Crystal; Symmetry; Method; Remark; Result; expt.
Cs2HgO2; I4/mmm; hybrid DFT (HSE06); -; "calculated smallest direct gap 3.59 eV; calculated band gap with SOC 3.42 eV; calculated SOC-corrected minimum direct gap 3.52 eV"; -
CsCu2Sc3Te6; C2/m; r2SCAN+rVV10; -; "calculated smallest direct gap 0.57 eV; calculated band gap with SOC 0.07 eV"; -
RbPb3Br7; C2/m; hybrid DFT (HSE06); -; "calculated smallest direct gap 3.46 eV; calculated band gap with SOC 2.84 eV; calculated SOC-corrected minimum direct gap 2.88 eV"; -
Pb2EuAl3O8; Pn-3m; DFT (r2SCAN); -; "calculated smallest direct gap 0.62 eV; calculated band gap with SOC 0.61 eV"; -
LaScO2S; P4mm; DFT (r2SCAN); -; calculated smallest direct gap 3.88 eV; -
Ba4Co2S4I5; I4/m; hybrid DFT (HSE06); -; calculated smallest direct gap 1.98 eV; -
BiSbTe; Pnma; hybrid DFT (HSE06); -; "calculated smallest direct gap 0.08 eV; calculated band gap with SOC 0.00 eV"; -
CaGeS2; Pmn21; hybrid DFT (HSE06); -; "calculated smallest direct gap 1.58 eV; calculated band gap with SOC 1.55 eV"; -
Na3BaAs2; Immm; hybrid DFT (HSE06); -; "calculated smallest direct gap 1.48 eV; calculated band gap with SOC 1.40 eV"; -
Ba2CuMgMn2F14; P-1; hybrid DFT (HSE06); -; calculated smallest direct gap 3.69 eV; -
bixbyite-type Al2O3; -; DFT (r2SCAN); -; calculated smallest direct gap 6.34 eV; Al2O3 (α, R-3c): band gap = 8.8 eV (300 K)
Y(OH)3; R-3; hybrid DFT (HSE06); -; "calculated smallest direct gap 6.85 eV; calculated band gap with SOC 6.71 eV"; -
Rb3KNp2Te6; C2/m; r2SCAN+rVV10; -; "calculated smallest direct gap 0.52 eV; calculated band gap with SOC 0.38 eV"; -
ReBrCl6; C2/c; hybrid DFT (HSE06); -; calculated smallest direct gap 1.24 eV; -
Rb3AgI2; I4/mmm; hybrid DFT (HSE06); -; "calculated smallest direct gap 2.25 eV; calculated band gap with SOC 2.19 eV; calculated SOC-corrected minimum direct gap 2.24 eV"; -
DyScO2Se; P21/m; hybrid DFT (HSE06); 4f levels left out; calculated smallest direct gap 3.80 eV; -
Ba2Gd2Si4O13; C2/c; hybrid DFT (HSE06); -; calculated smallest direct gap 6.65 eV; -
BaO; P63/mmc; hybrid DFT (HSE06); -; "calculated smallest direct gap 3.50 eV; calculated band gap with SOC 3.47 eV"; "BaO (Fm-3m): band gap = 4.2 eV (single crystal); BaO (NaCl type, Fm-3m): smallest direct gap = 3.98 eV (single crystal, 2 K, direct gap at X point)"
K2SeCl4; I4/mmm; r2SCAN+rVV10; -; calculated smallest direct gap 2.47 eV; -
KY2MnO5; Immm; hybrid DFT (HSE06); -; calculated smallest direct gap 2.50 eV; -
SrCd(SO4)2; P-3; DFT (r2SCAN); -; calculated smallest direct gap 5.37 eV; -
CsCdBr2F; P4/mmm; hybrid DFT (HSE06); -; "calculated smallest direct gap 3.34 eV; calculated band gap with SOC 2.80 eV"; -
TlAlTe2; C2/m; r2SCAN+rVV10; -; "calculated smallest direct gap 1.23 eV; calculated band gap with SOC 0.87 eV"; -
TlOsF6; R-3m; hybrid DFT (HSE06); -; calculated smallest direct gap 3.60 eV; -
Cr2S3; P-31c; hybrid DFT (HSE06); -; calculated smallest direct gap 1.38 eV; Cr2S3 (R-3): band gap = 0.98 eV (powder, UV-Vis absorption)
WSb2O6; P-1; hybrid DFT (HSE06); -; "calculated smallest direct gap 2.46 eV; calculated band gap with SOC 2.44 eV; calculated SOC-corrected minimum direct gap 2.44 eV"; WSb2O6 (P-1): band gap = 2.38 eV (nanostructure, UV-vis absorption edge of a suspension)
Rb2KCl3; Immm; hybrid DFT (HSE06); -; "calculated smallest direct gap 6.40 eV; calculated band gap with SOC 6.36 eV"; -
K2Ni3S4; Fmmm; hybrid DFT (HSE06); -; "calculated smallest direct gap 2.44 eV; calculated band gap with SOC 2.15 eV"; -
RbTlGeSe2S; C2/m; r2SCAN+rVV10; -; "calculated smallest direct gap 2.10 eV; calculated band gap with SOC 1.75 eV"; -
ThRuH6; R-3m; hybrid DFT (HSE06); -; "calculated smallest direct gap 3.62 eV; calculated band gap with SOC 3.23 eV; calculated SOC-corrected minimum direct gap 3.60 eV"; -
Cs3InBr6; P42/m; hybrid DFT (HSE06); -; "calculated smallest direct gap 3.91 eV; calculated band gap with SOC 3.79 eV"; -
perovskite CdVO3; -; r2SCAN+U; -; calculated smallest direct gap 0.72 eV; -